Calculated properties

At the r2SCAN+D3(BJ) level, monoclinic ordered MoS₀.₅SeTe₀.₅ [C2/m] shows a m_e* of 0.75 m_e.

At the N12 level, trigonal TlGeSbBr₆ [P312] (remark: doubtful: it includes the strain energy of another functional's geometry) shows a ΔH_f of -0.7 eV/atom.

At the DFT (r2SCAN) level, a neutral missing Ga atom (site 1 of 3) in monoclinic Ga₃In₃PAs₅ [Pm] (24-atom simulation cell, with respect to the elemental phases) (remark: doubtful) shows a ΔE_f of 3.8 eV.

According to PET-OMat-S+D3(BJ) (machine-learned potential), tetragonal HgK₂GeSe₄ [I4̄2m] has an atomic volume of 27 A^3/atom.

According to DFT (r2SCAN), In incorporated on the Si sublattice in tetragonal NiNbSi [P4/nmm] (1-in-8 replacement) has a D(E) averaged from about 0.4 eV below to about 0.4 eV above E_F of 0.691 states/eV per atom.

At the DFT (PBEsol) level, Se incorporated on the As sublattice (next to 3 As and 1 Fe) in monoclinic FeAs₄ [C2/m] (1-in-24 replacement) shows a substitutional energy of 0.4 eV.

At the PBEsol+DMFT level, the (10-10) surface of C14 TiZn2 [P63/mmc] (8.6 Å film) shows a largest screened d-shell local moment in the paramagnetic phase of 0.934 μ_B, a highest instantaneous on-site magnetic moment of the d electrons of 1.942 μ_B and a quasiparticle mass renormalization of 1.714.

At the DFT (PBEsol) level, neutral antisite Pd on the Sc sublattice in hexagonal Pd₃Sc₃Mg₂ [P6₃/mcm] (32 atoms per supercell) shows a D(E) averaged from about 0.4 eV below to about 0.4 eV above E_F of 0.696 states/eV per atom.

At the hybrid DFT (HSE06) level, the (100) orthorhombic VRb₂Cl₃F surface [Immm] (8.4 Å thick film) (remark: not the ground state) shows an ionization potential of 4.0 eV.

At the WC level, the (100) surface of V8W [I4/mmm] (8.9 Å film) (remark: doubtful: it includes the strain energy of another functional's geometry) shows an E_surf of 2.9 J/m^2.

According to MACE-MPA-0 (machine-learned potential), rhombohedral trinickel diselenide has an atomic volume of 15 A^3/atom. In experiments on it, the volume is 15.22 Å³/atom (diffraction).

According to DFT (PBEsol), orthorhombic Bi₄PbAlSr₂ [Pmma] has a ΔH_f of -0.4 eV/atom.

At the DFT (PBEsol) level, the (110) tetragonal HfFr₄Te₄ surface [I4̄2m] (16.4 Å thick film) shows an E_surf of 0.2 J/m^2.

At the DFT (PBEsol) level, Zn substituting for Cu in Pt3Cu2Al10 [I4/mmm] (1 in 4) shows a D(E) averaged from about 0.4 eV below to about 0.4 eV above E_F of 0.359 states/eV per atom.

According to DFT (PBEsol), monoclinic Cu₂AgAu₂Pd₂ [C2/m] has a lowest optical-branch frequency at the BZ center (negative for an imaginary mode) of 76.78 cm⁻¹.

According to optB86b-vdW, Te incorporated on the S sublattice in stannite HgCu₂GeS₄ [I4̄2m] (1-in-16 replacement) (remark: doubtful: it includes the strain energy of another functional's geometry) has a substitutional energy of 0.9 eV.

According to AM05, a neutral native C interstitial in monoclinic Al₃Nb₂Hf₄C₃ [C2/c] (24 atoms per supercell) has a D(E) averaged from about 0.4 eV below to about 0.4 eV above E_F of 0.373 states/eV per atom.

According to WC, the (110) tetragonal MnWTa₂ surface [P4/mmm] (8.8 Å thick film) has a D(E) averaged from about 0.2 eV below to about 0.2 eV above E_F of 0.891 states/eV per atom.

At the DFT (r2SCAN) level, a (10-10) film of Sc3Ir2In3 (about 13 Å thick (on the ordered crystal's own axes), with Y for the outermost Sc) shows a workfunction of 3.2 eV.

At the DFT (r2SCAN) level, RuCo5Ni [R3m] shows a D(E) averaged from about 0.2 eV below to about 0.2 eV above E_F of 0.920 states/eV per atom, a spin polarisation near the Fermi level of -45.51 % and a maximum local spin moment of 1.995 μ_B.

At the r2SCAN+D3(BJ) level, monoclinic InLuI₆ [C2] shows an atomic volume of 41 A^3/atom.

According to DFT (r2SCAN), the (100) surface of YZnGa3 [I4mm] (12.5 Å film) has a workfunction of 4.1 eV.

According to MS0, MgZn2S2Te [Imm2] (remark: doubtful: it includes the strain energy of another functional's geometry) has a ΔH_f of -0.8 eV/atom.

According to DFT (r2SCAN), the (110) tetragonal ordered Mg₀.₈Zn₀.₂Rh surface [P4/mmm] (4.3 Å thick film) has a workfunction of 4.0 eV.

According to optB88-vdW, orthorhombic Sn₃AlZn₄SrBa [I2₁2₁2₁] (remark: doubtful) has a D(E) averaged from about 0.4 eV below to about 0.4 eV above E_F of 0.265 states/eV per atom.

According to PET-OMat-S (machine-learned potential), S incorporated on the I sublattice in hexagonal CsMgI₃ (cesium magnesium iodide) [P6₃/mmc] (1-in-18 replacement) has a substitutional energy of 1.6 eV.

At the SCAN+rVV10 level, L12 SnNi₃ [Pm3̄m] shows a D(E) averaged from about 0.4 eV below to about 0.4 eV above E_F of 0.753 states/eV per atom.

According to DFT (PBEsol), Ti incorporated on the vanadium sublattice (5-fold site) in tetragonal V₄N₃ [I4/mmm] (1-in-20 replacement) has a D(E) averaged from about 0.4 eV below to about 0.4 eV above E_F of 0.641 states/eV per atom.

At the hybrid DFT (HSE06) level, the (110) tetragonal Cu₄Pt₅Mo surface [P4/mmm] (3.9 Å thick film) (remark: doubtful: it includes the strain energy of another functional's geometry) shows an E_surf of 2.1 J/m^2.

At the DFT (r2SCAN) level, the (110) cubic Ba₂As surface [Fm3̄m] (13.6 Å thick film) shows an E_surf of 0.5 J/m^2.

At the PET-OMat-S (machine-learned potential) level, trigonal Al₄Cu₂Ni₃Pt [P3m1] shows a lowest optical-branch frequency at the BZ center (negative for an imaginary mode) of 72.28 cm⁻¹.

At the MACE-MPA-0 (machine-learned potential) level, a neutral missing P atom (next to 1 Al and 3 Ga) in trigonal ordered Ga₂.₅Al₀.₅N₂P [P3] (36-atom simulation cell, with respect to the elemental phases) shows a ΔE_f of 1.7 eV.